{"formula": "trigonal AgCu2Au", "sg": "P3m1", "xc": "revPBE", "volume [A^3/atom]": 15.6}
{"formula": "Al4SbAs3", "sg": "P3m1", "xc": "LDA", "compression modulus [GPa]": 68}
{"formula": "monoclinic NiAlF5", "sg": "C2/m", "case": "+0.8% biaxial strain in the (001) plane", "xc": "PBEsol+U", "computed Eg [eV]": 4.22}
{"formula": "orthorhombic Co2NiSi6", "sg": "Fmmm", "xc": "PBE", "N(E) within ~0.4 eV of EF [states/eV per atom]": 0.275}
{"formula": "rhombohedral TaNb4C5", "sg": "R-3m", "case": "+2.25% shear strain between [11-20] and [0001]", "xc": "PBE", "mean nearest-neighbor separation [angstrom]": 2.217, "minimum first-shell coordination distance d_min of C [angstrom]": 2.213, "longest C–neighbour distance in the first coordination sphere [angstrom]": 2.276}
{"formula": "SnGeSe4", "case": "2D slab, -1.2% biaxial strain in its plane", "xc": "PET-OMAD-S (machine-learned potential)", "remark": "without LO-TO splitting", "highest Γ-point phonon frequency [cm⁻¹]": 274}
{"formula": "Cu3Au-type PaIr3", "xc": "r2SCAN", "volume [A^3/atom]": 16.8, "lab value": "volume 16.57 Å³/atom (diffraction)"}
{"formula": "wurtzite gallium mononitride", "case": "+1% biaxial strain in the (0001) plane", "xc": "HSE06@PBE", "computed Eg [eV]": 3.09, "lab value": "unstrained GaN (P63mc): band gap 3.44 eV (direct)"}
{"formula": "trigonal TiSiC2", "sg": "P3m1", "xc": "PBE", "lowest Γ-point phonon frequency excluding acoustic modes (imaginary reported as negative) [cm⁻¹]": 95.22}
{"formula": "C", "case": "sheet, +1.2% biaxial strain in its plane", "xc": "PBE", "remark": "doubtful", "workfunction [eV]": 4.34}
{"formula": "tetragonal Ba2ZrPbO6", "sg": "P4/mmm", "xc": "PBE", "compression modulus [GPa]": 127}
{"formula": "monoclinic Nb8AsP7", "sg": "C2", "case": "+1.5% uniaxial strain along [100], other dimensions held", "xc": "MACE-MPA-0 (machine-learned potential)", "energy difference ΔE with respect to the unstrained lattice [meV atom⁻¹]": 4.174, "uniaxial stress σ (positive in tension) [GPa]": 5.491}